DFT results

ZnNi2Br6 (space group #162) by r²SCAN+rVV10 => heat of formation -0.99 eV atom⁻¹
Rb2CuMnCl6 (space group #164) by DFT-LDA (remark: doubtful: it includes the strain energy of another functional's geometry) => heat of formation -1.39 eV atom⁻¹
Sc5Ni (space group #12), under 4 GPa by PET-OMat-S (machine-learned potential) => cell volume per atom 20.4 A^3/atom
KGaBr6 (space group #1) by r²SCAN (remark: doubtful: the k-points may have missed a band edge, or a crossing of bands) => electron effective mass m* 2.28 mₑ
Sr3Ga2As4 (space group C2/m), +1% uniaxial strain along [010] by r²SCAN => density of states within about 0.2 eV of the Fermi energy 0.054 states/eV per atom, strain energy Es 0.471 meV/atom, applied uniaxial stress (σ > 0 for tension) 0.688 GPa
Cs2Na2ZrSe4 (space group #21) by r²SCAN => electron effective mass m* 1.50 mₑ
C14H6Mn2O6 (space group #2), under 1.5 GPa by r²SCAN+D3(BJ) => calculated bandgap 2.73 eV
Pb4SnSe4Te (space group #160) by HSE => calculated minimum direct band gap 0.508 eV [lab value: Pb4SnSe4Te (alloy, Fm-3m): band gap 0.14 eV (300 K, handbook value)]